First-principles data

Formula; Symmetry; System; experiment; Functional; Remark; Result
Sn3Zn5Se7Te; Pm; -; -; DFT-LDA; -; direction-averaged hole mass mh (harmonic mean) 0.628 mₑ
zirconium tetrachloride (ZrCl4); P2/c; at a pressure of 8 GPa; ZrCl4 (P2/c) at ambient pressure: volume 27.82 Å³/atom (diffraction); PBE+D3(BJ); -; atomic volume 21 Å^3/atom
sodium niobium selenide NaNbSe2; P63/mmc; (0001) biaxial strain, ε = -1.2%; -; GW (G₀W₀@PBEsol); -; computed energy gap 0.8 eV
Au3CuSn4 intermetallic; P2/m; -3% strain along [001], no Poisson relaxation; -; r2SCAN meta-GGA; -; "density of states N(E) averaged over approximately EF ± 0.2 eV 0.307 states/eV per atom; E_strain 7.927 meV atom⁻¹; axial stress under uniaxial loading (tensile positive) -3.849 GPa"
SnGeO2; I4mm; -; -; DFT-LDA; doubtful: it includes the strain energy of another functional's geometry; relative energy E_rel (reference: P4/nmm ordering) 3.078 meV atom⁻¹
gallium vanadium carbide GaVC2; R3m; -; -; PET-OMat-S (machine-learned potential); -; "second-order elastic constant C44 37.50 GPa; ν_VRH 0.356; polycrystalline P-wave velocity 6.715 km/s; vt (polycrystal) 3.177 km/s; θD from elastic constants 461.6 K"
CdI2-type magnesium bromide; -; -; -; PBE+D3(BJ); -; "min. optical phonon freq. at Γ (imag. as negative) 94.27 cm⁻¹; mean high-frequency relative permittivity 3.457; direction-averaged n(0) 1.859; linear birefringence (e-ray index minus o-ray index) -0.099"
Fe6PtGe; P4/mmm; -; -; revPBE; doubtful: it includes the strain energy of another functional's geometry; formation energy -0.1 eV atom⁻¹
MnFeCo3Ni3 intermetallic; R-3m; -; -; MACE-MPA-0 (machine-learned potential); -; formation energy 0.0 eV atom⁻¹
AlNO4; P3121; +3% shear strain between [0001] and [1-100]; -; PBE0@PBE; -; computed energy gap 8.6 eV
yttrium titanium oxide Y3TiO6; P-62m; -; -; r2SCAN meta-GGA; -; computed energy gap 0.0 eV
BST50 (BaSrTi2O6); Amm2; -; -; DFT (PBE); doubtful; direction-averaged hole mass mh (harmonic mean) 1.178 mₑ
Li2PdH4; I4/mmm; -1.5% biaxial strain in the (001) plane; -; DFT (PBE); -; "unit-cell parameter a 4.767 Å; c lattice constant 5.677 Å; density ρ 3.200 g/cc; mean nearest-neighbour (NN) spacing 1.804 Å; distance from palladium to the closest atom in its first coordination shell 1.644 Å; maximum distance from Pd to its first-shell neighbors 1.644 Å"
manganese iron boride MnFe3B4; Pm; (001) biaxial strain, ε = +1%; -; DFT (PBEsol); -; atomic volume 8 Å^3/atom
Ga2SeS; R3m; shear strain of +3.38% between the [1-100] and [0001] directions; -; PBE+D3(BJ); -; "direction-averaged hole mass mh (harmonic mean) 0.308 mₑ; E_strain 0.954 meV atom⁻¹; shear component of the stress tensor 0.413 GPa"
MgPbZn2Te4; P-4m2; -; -; DFT (PBE); -; formation energy -0.5 eV atom⁻¹